In the lab, RbInMo2O8 (P-3m1) shows a volume of 18.62 Å³/atom (diffraction). When RbInMo2O8 (rubidium indium molybdate) (P-3m1) is calculated with r²SCAN, the volume per atom is 18.8 Å³ per atom.

When H in an interstitial position in Al4 Ni1 Tb1 (Cmcm) is calculated with r²SCAN (remark: 4f moments left out), the single-atom hydrogen binding energy in the host is -0.21 eV, the volume change on inserting one H atom is 2.2 Å³ and the change in total magnetic moment of the cell on adding one H atom is 0.00 μ_B.

We ran HSE06 defect energies in mass action on Al-doped 4H-SiC (10^18.65 cm⁻³) grown at 1700 °C with an anion share of 1 and found that its base-10 logarithm of the hole concentration per cm³ is 17.53, its log10 of the number of compensating elementary charges per cm³ is 13.42 and its dopant supersaturation is -0.731 eV.

We ran vdW-DF-cx on Ga2TeSe (P-3m1) and found that its calculated density is 5.27 g/cm3 and its E_hull (compound itself excluded from the hull) is 30 meV per atom.

When USn2Bi (P4/mmm) is calculated with r²SCAN, the computed E_g is 0.00 eV.

We ran RPBE on As1 Hf1 Si1(001) (P4/nmm) and found that its hydrogen adsorption energy calculated with the RPBE functional is -0.17 eV, its OH adsorption energy (RPBE) is 0.35 eV and its E_ads(H) − E_ads(OH) (RPBE) is -0.53 eV.

We ran r²SCAN+rVV10 on HfTe2 (hafnium ditelluride) (P6_3mc) and found that its volume per atom is 31.4 Å³ per atom.

When ⅔ H + ⅓ I on Si(111) at −3% strain is calculated with GGA-PBEsol, the grafting energy is -0.269 eV per site.